formula  symmetry  case  theory  volume [Å³/atom]  observed
C2H2BClF3N  P-1  -  r2SCAN+D3(BJ)-ATM  12  volume 12.98 Å³/atom (173 K, diffraction)
SrSc2S3O  Cmc2_1  +2.25% (001) biaxial strain  DFT-HSE06  20  -
Li3VSSe3  R3m  -  SevenNet-0 (machine-learned potential)  29  -
InAlSe3  Cmc2_1  -1.5% (010) biaxial strain  PET-OMAD-S+D3(BJ) (machine-learned potential)  24  -